{"compound": "tI-Na2Sn5Zn", "method": "DFT (PBE)", "E_form [eV atom⁻¹]": -0.10}
{"compound": "O7P2Si", "space_group": "P21/c", "method": "r2SCAN meta-GGA", "calculated Eg^dir [eV]": 6.30}
{"compound": "thortveitite-type As2Cd2O7", "space_group": "C2/m", "lab value": "volume = 13.55 Å³/atom (293 K, diffraction)", "method": "DFT (PBE)", "mean atomic volume [Å3/atom]": 14.4}
{"compound": "LiBePO4", "space_group": "I-4", "method": "r2SCAN0", "mean atomic volume [Å3/atom]": 9.6}
{"compound": "NbRhSn", "space_group": "F-43m", "method": "r2SCAN+rVV10", "magnetic moment per atom [μ_B/atom]": 0.00}
{"compound": "CuF4K", "space_group": "P-62m", "method": "r2SCAN meta-GGA", "mean atomic volume [Å3/atom]": 14.3}
{"compound": "CsCu3S2", "space_group": "P-3m1", "method": "DFT (PBE)", "calculated band gap [eV]": 1.74}
{"compound": "Cs5Fe4S9", "space_group": "C2/m", "method": "r2SCAN meta-GGA", "maximum on-site magnetic moment [μB]": 3.27, "magnetisation μ0M [T]": 0.02, "energetic preference for ferromagnetism over the lowest-lying alternative ordering [meV per magnetic atom]": -574}
{"compound": "CsLaTe3Yb", "space_group": "Cmcm", "method": "DFT (PBE)", "density ρ [g/cc]": 5.09, "E_hull (compound itself excluded from the hull) [meV/atom]": 130, "cohesive energy per atom [eV atom⁻¹]": 3.70}
{"compound": "Cu2S2Sr", "space_group": "C2/m", "method": "r2SCAN meta-GGA", "mean atomic volume [Å3/atom]": 23.4}
{"compound": "Sb2V3", "space_group": "R-3m", "method": "DFT (PBEsol)", "E_form [eV atom⁻¹]": -0.18}
{"compound": "B4F2O5", "space_group": "Cmc21", "method": "r2SCAN meta-GGA", "r2SCAN high-frequency relative permittivity": 2.43}
{"compound": "Ca5CdPb3", "space_group": "P63/mcm", "method": "r2SCAN meta-GGA", "mean atomic volume [Å3/atom]": 30.2}
{"compound": "Cl6EuNa3", "space_group": "R-3", "method": "r2SCAN meta-GGA", "calculated Eg^dir [eV]": 0.50}
{"compound": "BeLi2O2", "space_group": "Ibam", "method": "r2SCAN meta-GGA", "density ρ [g/cc]": 2.41, "E_hull (compound itself excluded from the hull) [meV/atom]": 47, "cohesive energy per atom [eV atom⁻¹]": 4.87}
{"compound": "GeO2", "space_group": "Pnnm", "lab value": "GeO2 (amorphous): optical gap = 5.6 eV (absorption edge, fused glass)", "method": "HSE06 hybrid DFT", "calculated band gap [eV]": 4.61}
{"compound": "F4MnRb", "space_group": "R-3", "lab value": "F4MnRb (P21/c): volume = 15.33 Å³/atom (293 K, diffraction)", "method": "r2SCAN+U", "mean atomic volume [Å3/atom]": 16.2}
{"compound": "double perovskite Ba2MnWO6", "space_group": "Fm-3m", "method": "r2SCANh", "calculated band gap [eV]": 2.76}
{"compound": "Ir3S5Tl", "space_group": "C2/m", "method": "r2SCAN+rVV10", "shear modulus [GPa]": 35, "Young's modulus [GPa]": 91}
{"compound": "GaO4Ta", "space_group": "C2/m", "method": "r2SCANh", "magnetic moment per atom [μ_B/atom]": 0.00}
{"compound": "Na3S3Sb", "space_group": "R3m", "method": "r2SCAN meta-GGA", "calculated band gap [eV]": 3.00}
{"compound": "Cl6CrW", "space_group": "R3", "method": "r2SCAN+U+rVV10", "calculated band gap [eV]": 1.82}
{"compound": "La2Lu4O9", "space_group": "C2/m", "method": "DFT (PBE)", "E_form [eV atom⁻¹]": -3.40}
{"compound": "AgISr", "space_group": "Pnma", "method": "r2SCAN meta-GGA", "shear modulus [GPa]": 11, "Young's modulus [GPa]": 29}
{"compound": "CaHfO3", "space_group": "R3c", "lab value": "CaHfO3 (Pnma): formation enthalpy = -433 kcal/mol (298 K)", "method": "r2SCAN meta-GGA", "E_form [eV atom⁻¹]": -3.64}
{"compound": "B2CoMnV", "space_group": "Imm2", "method": "r2SCAN meta-GGA", "mean atomic volume [Å3/atom]": 9.1}
{"compound": "CS3U5", "space_group": "P63/mcm", "method": "r2SCAN meta-GGA", "E_form [eV atom⁻¹]": -0.99}
{"compound": "HgNa4P2", "space_group": "R-3m", "lab value": "volume = 26.32 Å³/atom (diffraction)", "method": "the RPA on the volume (on PBEsol's orbitals)", "V0 (RPA) [Å3/atom]": 25.84}
{"compound": "LaCuS2", "space_group": "P21/c", "method": "an optimally tuned hybrid (PBE-based)", "tuned short-range exact-exchange mixing parameter [%]": 27.7, "spread of the Wannier function used for tuning [Å²]": 2.53}
{"compound": "Nb2O8U", "space_group": "Cmm2", "method": "r2SCAN meta-GGA", "calculated Eg^dir [eV]": 1.79}
{"compound": "Na11Pt2Au7", "space_group": "Cm", "method": "DFT (PBEsol)", "magnetic moment per atom [μ_B/atom]": 0.00}
{"compound": "CsPb", "space_group": "P42/nmc", "method": "r2SCAN meta-GGA", "E_form [eV atom⁻¹]": -0.39}